## CoIr₂ (space group P-3m1)
PBEsol results
volume per atom: 13.0 A^3/atom

## ε-Cu₃Sn (space group Pmmn)
PET-OMAD-S (machine-learned potential) results
volume per atom: 13.8 A^3/atom
experiment: volume = 14.05 Å³/atom (diffraction)

## alpha-Sn (space group Fd-3m)
LDA results
volume per atom: 34.3 A^3/atom
experiment: volume = 34.19 Å³/atom (diffraction)

## C₅Hf₄W (space group Immm)
PBEsol results
volume per atom: 11.8 A^3/atom